DFT results

[r2SCAN+rVV10] W5Al2C3 (space group R-3m) (remark: doubtful: the cell's symmetry or starting geometry may have kept it from a lower structure): near-Fermi-level density of states (DOS, window half-width ≈ 0.4 eV) = 0.625 states/eV per atom
[AM05] Al4 O7 Sn1 (space group No. 31), substitutional selenium on the oxygen site (site 4 of 4), 1 in 28 (remark: doubtful: it includes the strain energy of another functional's geometry): ΔE_sub = 4.62 eV
[AM05] phi-AgIn2 (space group I4/mcm), Co substituting for Ag, 1 in 8 (remark: doubtful: the k-mesh, or the interpolation on it, may be too coarse): near-Fermi-level density of states (DOS, window half-width ≈ 0.4 eV) = 0.423 states/eV per atom
[HSE06] Fe1 S6 Ta3 (space group No. 182), substitutional cobalt on the iron site, 1 in 4: maximum spin magnetic moment on a single atom = 2.231 Bohr magnetons
[r²SCAN] L21 TaNi2Ga: near-Fermi-level density of states (DOS, window half-width ≈ 0.2 eV) = 0.513 states/eV per atom, average electron speed at the Fermi level = 3.910 10⁵ m/s
[MACE-MPA-0 (machine-learned potential)] Ga3 Rh1 Sc3 Si2 (space group No. 157), substitutional zirconium on the scandium site, 1 in 9: ΔE_sub = 0.15 eV
[WC] As1 Cd1 Na1 (space group No. 62): mean atomic volume = 22.5 Å3/atom [measured: volume 22.71 Å³/atom (diffraction)]
[HSE06] Ga2 Mg1 Se2 Te2 (space group No. 1), neutral gallium vacancy (site 1 of 2), 35-atom cell, from the pure elements (remark: doubtful: it includes the strain energy of another functional's geometry): formation energy = 2.91 eV
[r²SCAN] Hf1 Nb2 O8 V1 (space group No. 65), substitutional nitrogen on the oxygen site (next to 1 Hf and 2 Nb), 1 in 16: near-Fermi-level density of states (DOS, window half-width ≈ 0.4 eV) = 0.210 states/eV per atom, DOS spin polarization near EF = 80.11 %, total magnetic moment per cell = 4.999 Bohr magnetons, maximum spin magnetic moment on a single atom = 1.871 Bohr magnetons
[HSE12s] Al3 As5 B2 (space group No. 8), substitutional phosphorus on the arsenic site (next to 2 Al and 2 B), 1 in 25: calculated largest energy gap near the Fermi level = 1.358 eV, calculated E_gap (HOMO-LUMO) = 1.358 eV
[vdW-DF2] Fe2 Mn1 N1 Zn1 (space group No. 123), neutral nitrogen vacancy, 30-atom cell: near-Fermi-level density of states (DOS, window half-width ≈ 0.4 eV) = 1.027 states/eV per atom, DOS spin polarization near EF = -20.47 %, total magnetic moment per cell = 32.73 Bohr magnetons, maximum spin magnetic moment on a single atom = 2.682 Bohr magnetons
[LDA] SnSiGe2 (space group Amm2), neutral H interstitial, 32-atom cell, from the pure elements (remark: doubtful: it includes the strain energy of another functional's geometry): formation energy = 0.97 eV